First-principles data

- rock-salt MgS [Fm-3m], at 15 GPa: GW (G0W0@PBE) theoretical E_g^dir 6.608 eV
- half-Heusler lithium zinc phosphide, at 3 GPa: LDA theoretical E_g^dir 1.963 eV
- rock-salt NaCl [Fm-3m], at 6 GPa: LDA (VWN) theoretical E_g^dir 5.477 eV [observed: NaCl (Fm-3m) at ambient pressure: band gap = 9.0 eV]
- hexagonal-diamond germanium [P63/mmc], at 1.5 GPa: r²SCAN (remark: doubtful: the gap is so narrow that the bands may be crossed or inverted) theoretical E_g^dir 0.109 eV